First-principles data

Fr3HBrF in C2/m / DD-r²SCANH+SOC / theoretical E_gap 4.90 eV
(010)-oriented RbKPt2O4 surface in Amm2, t_film = 11.8 Å / DFT (r2SCAN) / theoretical E_gap 0.00 eV
Pt2Ag in P21/m / hybrid DFT (HSE06) / theoretical E_gap 0.00 eV
(010)-oriented Cs2Al2P2S surface in C2/m, t_film = 4.0 Å / hybrid DFT (HSE06) / theoretical E_gap 2.35 eV
InCuHfSe3 in P21/m / DFT (PBEsol) (remark: doubtful: the gap is so narrow that the bands may be crossed or inverted) / theoretical E_gap 0.12 eV
(001)-oriented Co8Ga surface in I4/mmm, t_film = 5.2 Å / HISS / theoretical E_gap 0.00 eV
(11-20)-oriented CdInSbS surface in R3m, t_film = 8.8 Å / HSEsol / theoretical E_gap 1.76 eV
Cd2Hg2ZnSe3S2 in Cm / hybrid DFT (HSE06) / theoretical E_gap 1.00 eV
(001)-oriented Au2Ga5 surface in C2/c, t_film = 4.9 Å / DFT (r2SCAN) / theoretical E_gap 0.00 eV
hcp indium in P63/mmc / HSE03 / theoretical E_gap 0.00 eV; vs experiment: In (I4/mmm): band gap = 0 eV (a metal, no gap)
CuZn8 in I4/mmm / HSE12s / theoretical E_gap 0.00 eV
(001)-oriented MoCoGe surface in Pnma, t_film = 13.9 Å / r²SCAN+rVV10 / theoretical E_gap 0.00 eV
(001)-oriented Ti3Ni2Si4 surface in C2/m, t_film = 13.6 Å / r²SCAN+rVV10 / theoretical E_gap 0.00 eV
(11-20)-oriented SrNiCuSi surface in P-6m2, t_film = 8.1 Å / hybrid DFT (HSE06) / theoretical E_gap 0.00 eV
(010)-oriented B4PAs2Sb surface in Cm, t_film = 6.8 Å / hybrid DFT (HSE06) / theoretical E_gap 1.25 eV
(010)-oriented iridium(III) sulfide surface in Pbcn, t_film = 12.0 Å / N12-SX / theoretical E_gap 0.76 eV
(110)-oriented Sr2CdSb2 surface in Cmc21, t_film = 9.1 Å / hybrid DFT (HSE06) / theoretical E_gap 1.25 eV
(11-20)-oriented HgGa4P4Se surface in R3m, t_film = 5.8 Å / HISS+SOC / theoretical E_gap 1.56 eV
Cd3PtAu2 in P4/mmm / SCAN / theoretical E_gap 0.00 eV
Al4AsSb3 in P3m1 / PBEsol+D3(BJ) / theoretical E_gap 0.29 eV
(110)-oriented In2SbBi surface in I-42d, t_film = 7.0 Å / DFT (PBEsol) (remark: doubtful: the gap is so narrow that the bands may be crossed or inverted) / theoretical E_gap 0.03 eV
InMn2Rh3 in P4/mmm / optB88-vdW / theoretical E_gap 0.00 eV
Ca3Zn2Si4 in C2/m, (010) surface, 6.1 Å film / HSE12s / theoretical E_gap 0.00 eV
TaAsO5, (100) film, roughly 10 angstroms thick, using the ordered phase's crystallographic axes / hybrid DFT (HSE06) / theoretical E_gap 3.88 eV
Ba3SrSb4O14 in Amm2 / DFT (r2SCAN) / theoretical E_gap 0.00 eV
MgMnAu2 in Fm-3m / hybrid DFT (HSE06) / theoretical E_gap 0.00 eV
Mg4AgCu in I422, (100) surface, 9.7 Å film / hybrid DFT (HSE06) / theoretical E_gap 0.00 eV
(100)-oriented FeCoNi3 surface in I4mm, t_film = 4.9 Å / hybrid DFT (HSE06) / theoretical E_gap 0.00 eV
(10-10)-oriented Pd6SiSb2 surface in P-62m, t_film = 12.1 Å / DFT (r2SCAN) / theoretical E_gap 0.00 eV
K8NaLi3P4 in Imm2 / hybrid DFT (HSE06) / theoretical E_gap 1.22 eV
(110)-oriented RuIr8 surface in I4/mmm, t_film = 22.9 Å / HISS / theoretical E_gap 0.00 eV
RuCo2PtAl4, (11-20) film, ≈8-Å-thick layer, film plane {110} in the underlying cubic frame, outermost Al exchanged for Si / hybrid DFT (HSE06) / theoretical E_gap 0.00 eV